[DFT-PBE] CuRh in R3̄m, rhombohedral: enthalpy of formation = 0.1 eV atom⁻¹
[PBE+D3(BJ)] Ga₄K₄SSe₇ in P3m1, trigonal, at p = 2 GPa: volumetric mass density = 3.921 g/cm³, average nearest-neighbor distance = 2.734 Å, ⟨dNN⟩ (K site, 4-fold coordination) = 3.165 Å
[DFT-PBEsol] CdSe₄TiZn in I4̄, tetragonal (remark: doubtful): average electron effective mass = 0.81 m_e
[optB86b-vdW] InNbS₄ in P6̄m2, hexagonal, +3% strain along [112̄0], no Poisson relaxation: calculated bandgap energy = 0.0 eV
[DFT-PBE] CdZn3O4 in Pm: minimum first-shell distance around Cd = 2.184 Å, d_max from Cd to its first coordination shell = 2.236 Å
[DFT-PBE] ordered Si₀.₆₂₅Ge₀.₃₇₅ in P4̄3m, cubic, (111) in-plane biaxial strain of +1.2%: V/N = 22 Å3/atom
[r²SCAN+rVV10] ordered PtS₀.₅Se₁.₅, atomically thin sheet (remark: doubtful): hole effective mass (harmonic mean over directions) = 2.620 m_e
[DFT (r2SCAN)] K4SbVO6 in P3: average electron effective mass = 1.66 m_e
[DFT-PBE] CuAu-ordered Ga₀.₅Al₀.₅N, -1.5% strain applied along the [001] axis: low-frequency dielectric constant = 10
[CHGNet 0.3.0 (machine-learned potential)] InAlPSb in R3m, -1% biaxial strain in the (0001) plane (remark: doubtful: it relaxed to a cell whose proportions differ from the given one's by over 8%): strain-induced change in total energy = 0.859 meV per atom, average in-plane stress (σxx + σyy)/2 (tensile > 0) = -0.511 GPa
[DFT-PBE] Ge₂O₆TiZr in I4mm, tetragonal: hole effective mass (harmonic mean over directions) = 0.710 m_e
[DFT-PBEsol] CMo₄N₃Zr₈ in P3̄m1, trigonal: softest optical mode frequency at q = 0 (negative if unstable) = -53.72 cm⁻¹
[DFT (LDA)] GaPbTi₆ in P6̄m2, hexagonal, at p = 8 GPa (remark: doubtful): density of electronic states g(E) within roughly 0.2 eV on either side of the Fermi level = 0.802 states/eV per atom
[DFT-PBE] HfO₈TaZr₂ in Amm2, orthorhombic: V/N = 11 Å3/atom
[DFT-PBE] C₂TaV in P4/mmm, tetragonal: V/N = 10 Å3/atom
[PBE0@PBE] hexagonal lanthanum oxide (remark: doubtful: the step to a band edge, which was taken from another method's bands, may not hold here): calculated bandgap energy = 6.5 eV [measured: band gap 6.0 eV]
[GW (G0W0@PBE)] ZrO2 in P42/nmc, +1.2% uniaxial strain along [001]: calculated direct band gap = 5.661 eV [measured: ZrO2 (tetragonal, P42/nmc): smallest direct gap 5.87 eV (film, nanostructure, 5 nm layers in Al2O3 nanolaminate, Al2O3 absorption subtracted, optical transmission and reflection)]
[DFT (LDA)] Ag₂AsBiS₆Sn in P312, trigonal: volumetric mass density = 5.949 g/cm³, average nearest-neighbor distance = 2.628 Å, lattice parameter along the a axis = 6.428 Å, unit-cell edge length c = 6.324 Å, average first-shell bond length around the Ag site = 2.960 Å
[DFT (r2SCAN)] Ge₇Pb₅ in C2, monoclinic: volumetric mass density = 8.221 g/cm³, average nearest-neighbor distance = 2.736 Å, lattice parameter along the a axis = 9.447 Å, b-axis lattice constant = 9.364 Å, unit-cell edge length c = 7.060 Å, cell angle beta (conventional cell) = 92.36 degrees
[DFT-PBEsol] SSe₂Zn₃ in P3m1, trigonal, +1% strain applied along the [11̄00] axis (remark: without LO-TO splitting): highest phonon wavenumber at q = 0 (without LO–TO splitting) = 307 cm⁻¹
[DFT (r2SCAN)] Cu₂S₃SeSnZn in P1, triclinic, +1.2% strain applied along the [010] axis: d_max from Zn to its first coordination shell = 2.451 Å, average lateral strain = -0.464 %
[MACE-MPA-0 (machine-learned potential)] yttrium tantalate in Cmmm, orthorhombic: softest optical mode frequency at q = 0 (negative if unstable) = -112.3 cm⁻¹
[PET-MAD-S 1.6+D3(BJ) (machine-learned potential)] HfO₈TiZr₂ in Immm, orthorhombic, (001) in-plane biaxial strain of -0.8%: V/N = 12 Å3/atom
[DFT (LDA)] lautite (AsCuS), (010) in-plane biaxial strain of +0.5%: density of electronic states g(E) within roughly 0.4 eV on either side of the Fermi level = 0.101 states/eV per atom, strain-induced change in total energy = 0.366 meV per atom, average in-plane stress (σxx + σyy)/2 (tensile > 0) = 0.744 GPa
[PET-MAD-S 1.6+D3(BJ) (machine-learned potential)] CsF₆Rb₂Sc in I4/m, tetragonal: enthalpy of formation = -3.6 eV atom⁻¹
[HSE06@PBE] AlGaO₃ in Cm, monoclinic, (001) biaxial strain, ε∥ = -4.5%, ε⊥ = 0: calculated bandgap energy = 5.8 eV [measured: AlGaO3 (alloy, R-3c): band gap 6.45 eV (film, XPS energy-loss onset)]
[DFT (r2SCAN)] Li3PS4 in I-42m, at 2.5 GPa: hole effective mass (harmonic mean over directions) = 1.256 m_e
[PBE+U] Ca₆Mn₅O₁₅ in R32, rhombohedral: enthalpy of formation = -2.6 eV atom⁻¹
[DFT-PBEsol] alpha-cesium chloride, (111) in-plane biaxial strain of -1.5%: strain-induced change in total energy = 1.796 meV per atom, average in-plane stress (σxx + σyy)/2 (tensile > 0) = -0.523 GPa
[WC] ordered Ta₀.₅Nb₀.₅Si in R3̄m, rhombohedral (remark: doubtful: it includes the strain energy of another functional's geometry): enthalpy of formation = -0.2 eV atom⁻¹
[HSE06@PBE] Bi₂GeSb₂Te₇ in P3̄m1, trigonal, +3% strain applied along the [112̄0] axis (remark: doubtful: the step to a band edge, which was taken from another method's bands, may not hold here): calculated bandgap energy = 0.3 eV
[DFT (r2SCAN)] B3 magnesium oxide: enthalpy of formation = -2.8 eV atom⁻¹ [measured: MgO (Fm-3m): formation enthalpy -601.6 kJ/mol]